Simulation summary

| crystal | space group | case | method | remark | V/N [A^3/atom] | measured |
|---|---|---|---|---|---|---|
| fcc Cu | - | - | DFT (PBE) | - | 12.0 | volume 11.81 Å³/atom (diffraction) |
| Ruddlesden-Popper Sr2ZrO4 | I4/mmm | biaxial ε∥ = -4.5%, (001) plane | r2SCAN meta-GGA | - | 14.6 | - |
| scandium indium nitride Sc4InN5 | C2/m | biaxial ε∥ = -1%, (001) plane | SevenNet-l3i5 (machine-learned potential) | - | 11.7 | - |
| barium magnesium phosphide BaMg2P2 | P-3m1 | biaxial ε∥ = +2.4%, (10-10) plane | PBE+D3(BJ) | - | 25.2 | - |
| orthorhombic Ca2Ge | - | biaxial ε∥ = -1.5%, (001) plane | DFT (PBEsol) | - | 26.5 | unstrained Ca2Ge (P63mc): volume 31.39 Å³/atom (diffraction) |
| zinc-blende GaAs | F-43m | - | DFT-LDA | - | 22.2 | volume 22.59 Å³/atom (diffraction) |
| Ti4CAs | I-4m2 | - | DFT (PBEsol) | - | 16.2 | - |
| HfTa2MoC4 | R3m | +3% uniaxial strain along [1-100] | DFT (PBEsol) | - | 11.2 | - |
| ZnGeN2 | P3m1 | +1.5% biaxial strain in the (0001) plane | PET-OMat-S+D3(BJ) (machine-learned potential) | - | 11.9 | unstrained ZnGeN2 (Pna21): volume 11.40 Å³/atom (diffraction) |
| scandium indium nitride Sc3InN4 | R-3m | at p = 5 GPa | DFT (PBEsol) | - | 11.3 | - |
| Mn-Co-Ni compound MnCoNi2 | Pmmm | - | SevenNet-0 (machine-learned potential) | not the ground state | 11.1 | - |
| Ta-Ru-Ir-Co compound TaRuIrCo | Pmmm | - | PET-OMat-S (machine-learned potential) | - | 14.0 | - |